Computed values

formula  symmetry  system  observed  method  remark  volume per atom [A^3/atom]
Pd7In  No. 139  -3% uniaxial strain along [001]  -  DFT (r2SCAN)  -  15.4
Ba3CoC4  C2/m  -  -  DFT (LDA)  -  19.5
Hf5Bi4  No. 87  -  -  DFT (r2SCAN)  -  26.2
CoPd  No. 51  -1.5% biaxial strain in the (001) plane  -  DFT (PBEsol)  -  12.5
CsZnInCl6  No. 149  -  -  DFT (r2SCAN)  -  31.7
CdZn5Ga4  No. 166  -  -  DFT (PBEsol)  -  16.3
ilmenite CdSnO3  R-3  +2% uniaxial strain along [11-20]  -  DFT (LDA)  -  12.8
Co2Al2Si  No. 164  -  -  MACE-MPA-0 (machine-learned potential)  -  13.0
columbium  No. 227  -  Nb (Im-3m): volume = 18.07 Å³/atom (diffraction)  SevenNet-l3i5 (machine-learned potential)  -  19.1
Mo12Al3Ir  No. 202  -  -  SevenNet-0 (machine-learned potential)  -  15.5
Rb2PdPtO4  No. 38  -1.2% biaxial strain in the (100) plane  -  DFT (LDA)  -  19.2
BaSrTi2O6  P4mm  -0.8% biaxial strain in the (001) plane  -  rigid-ion Morse (force field)  doubtful  12.4
Sn2ZrS4Te2  No. 164  -  -  rev-vdW-DF2  -  25.7
tungsten diboride  No. 166  -  WB2 (P6/mmm): volume = 8.03 Å³/atom (diffraction)  DFT (PBEsol)  -  9.1
Ta8Si  No. 139  -  -  DFT (PBEsol)  -  17.2
K3SbBr6  No. 225  -  -  DFT (PBEsol)  -  39.0
MgLiP  P4/nmm  -  -  DFT (r2SCAN)  -  15.9
SnPt3Te8  P2/m  -3% biaxial strain in the (010) plane  -  DFT (PBEsol)  doubtful: it relaxed to a cell whose proportions differ from the given one's by over 8%  24.7
copper indium ditelluride  No. 122  -1.5% uniaxial strain along [001]  unstrained CuInTe2 (I-42d): volume = 29.33 Å³/atom (diffraction)  DFT (r2SCAN)  -  30.2
IrCuS4  P2/m  -  -  PET-MAD-S 1.6 (machine-learned potential)  -  17.8
InSc3N4  No. 160  +1.2% biaxial strain in the (0001) plane  -  DFT (r2SCAN)  -  15.0
sulfurous anhydride  No. 4  -  SO2 (Aea2): volume = 18.45 Å³/atom (143 K, diffraction)  SevenNet-l3i5+D3(BJ) (machine-learned potential)  doubtful: it relaxed to a cell whose proportions differ from the given one's by over 8%  17.5
CdHg2ZnS4  No. 40  -  -  DFT (PBEsol)  -  23.6
TaMoCo4Al2  P4/mmm  +1.5% biaxial strain in the (001) plane  -  MACE-MPA-0 (machine-learned potential)  -  12.8
PtCu3  Pm-3m  -3% uniaxial strain along [110]  -  DFT (r2SCAN)  -  12.4
BaAg2IrF8  No. 10  -  -  DFT (PBEsol)  -  15.4
A-type gadolinium sesquioxide  -  +0.5% biaxial strain in the (10-10) plane  unstrained Gd2O3 (Ia-3): volume = 15.70 Å³/atom (diffraction)  DFT (r2SCAN)  -  14.3
bismuth sulphide  No. 167  -  Bi2S3 (Pnma): volume = 25.11 Å³/atom (diffraction)  r2SCANh  -  27.7
Mo3NbCN3  No. 38  -  -  PET-OMat-S (machine-learned potential)  -  10.4
Ta2OsIr2NiZn2  No. 21  at 10 GPa  -  DFT (r2SCAN)  -  14.0
RbKHgSb  No. 187  -  -  DFT (r2SCAN)  -  38.9
TaMo6Cr  No. 8  -  -  DFT (PBEsol)  -  15.1